Within r2SCAN, CN$_2$ScZr$_2$ in P$\bar{3}$m1 is found to have a modulus of rigidity of 179 GPa and a Young's modulus of 427 GPa.

Within r2SCAN, AlLiMg$_2$N$_4$Sr$_2$ in P1 is found to have an average volume per atom of 13.5 Å3/atom.

AlCrF6 in R-3 was studied in r2SCAN, where its D$_{calc}$ equals 3.58 g/cm^3, its energy relative to the most stable decomposition products equals 8 meV atom⁻¹ and its cohesive energy E$_c$ equals 5.02 eV/atom.

Within r2SCAN+rVV10, LiNiCuSn in F-43m is found to have a D$_{calc}$ of 7.56 g/cm^3, an energy relative to the most stable decomposition products of 72 meV atom⁻¹, a cohesive energy E$_c$ of 3.71 eV/atom and a D(E$_F$) of 0.38 per eV per atom.

Within r2SCAN+rVV10, CsLaTe$_2$ in R$\bar{3}$m is found to have a compression modulus of 28 GPa.

Within r2SCAN+rVV10, the PtS$_4$Ti (210) surface in P4$_1$22 is found to have a surface formation energy of 0.85 J/m2.

C$_3$HfSc$_3$ in I4$_1$32 was studied in LDA (remark: the magnetic order is undecided), where its largest atomic magnetic moment equals 0.03 μ_B, its magnetisation μ$_{0M}$ equals 0.05 T and its Fermi-level spin polarization magnitude equals 30 %.

Pm5Si3 in I4/mcm was studied in r2SCAN (remark: 4f moments left out; the magnetic order is undecided), where its magnetic moment equals 0.05 μB per atom.

Within r2SCAN, CaBi2O6 in P42/mnm is found to have a modulus of rigidity of 58 GPa and a Young's modulus of 150 GPa.

AlBaGeN$_3$ in P2$_1$ was studied in DD-RSH-CAM, where its computed E$_g$ (DD-RSH-CAM) equals 4.65 eV.

Within HSE06, beta-Ag2Te in P21/c is found to have a computed band gap E$_g$ of 0.00 eV. In the lab, Ag2Te (P21/c) shows a band gap of 0.01 eV (absorption derived from THz-to-UV reflectivity).

InRu$_2$Sc$_2$ in P4/mbm was studied in r2SCAN, where its compression modulus equals 126 GPa.

N$_2$NaNb in Pna2$_1$ was studied in r2SCAN, where its D$_{calc}$ equals 3.85 g/cm^3, its energy relative to the most stable decomposition products equals -146 meV atom⁻¹ and its cohesive energy E$_c$ equals 5.27 eV/atom.

In$_2$O$_7$V$_2$ in Fd$\bar{3}$m was studied in HSE06, where its average volume per atom equals 10.7 Å3/atom.

Within r2SCAN, Ni2MnGa in Fm-3m is found to have a magnetic moment of 1.19 μB per atom. As measured, it has a saturation moment per atom of 1 μB (bulk samples).

Al$_4$Ca$_7$Ge$_6$ in Cmmm was studied in r2SCAN, where its D$_{calc}$ equals 3.32 g/cm^3, its energy relative to the most stable decomposition products equals 48 meV atom⁻¹, its cohesive energy E$_c$ equals 3.66 eV/atom and its D(E$_F$) equals 0.25 per eV per atom.

Within HSE06, Mn$_{11}$S$_{11}$SeSr in Cm is found to have a computed band gap E$_g$ of 2.69 eV.

Within an optimally tuned hybrid (PBE-based, with a spin-orbit correction), Al$_3$Sb$_3$Te$_2$Zn$_2$ in C2 is found to have a computed E$_g$,dir − E$_g$,fund (OT hybrid functional) of 0.13 eV.

InNb$_2$S$_4$Sn in P$\bar{3}$m1 (non-spin-polarized) was studied in r2SCAN+rVV10, where its average volume per atom equals 20.8 Å3/atom.

The (110) surface of WMo2O6 in P42/mnm was studied in HSE06, as a correction to r2SCAN+U+rVV10 (remark: about 0.5 eV less on a face of like energy; the crystal distorts in a learned potential), where its IP_HSE06 equals 5.95 eV and its hybrid-functional (HSE06) electron affinity at the most stable facet equals 4.70 eV.

Within RPA, on RPBE's structures, the Be$_2$Li$_2$Pd$_3$ (001) surface in I4/mmm (sites: 2) is found to have an E$_{ads}$(H) from the RPA of -0.30 eV, a ΔE$_{ads}$ of CO at the RPA level of -0.13 eV and a RPA relative adsorption energy E$_{ad}$(H) − E$_{ad}$(CO) of -0.16 eV.

Hg5Ga6O14 in Cmc21 was studied in r2SCAN, where its magnetic moment equals 0.00 μB per atom.

As$_6$CaO$_{24}$Th$_4$ in P1 was studied in r2SCAN, where its modulus of rigidity equals 35 GPa and its Young's modulus equals 88 GPa.

As$_2$CoFeTaTi in Pmm2 was studied in r2SCAN, where its modulus of rigidity equals 104 GPa and its Young's modulus equals 265 GPa.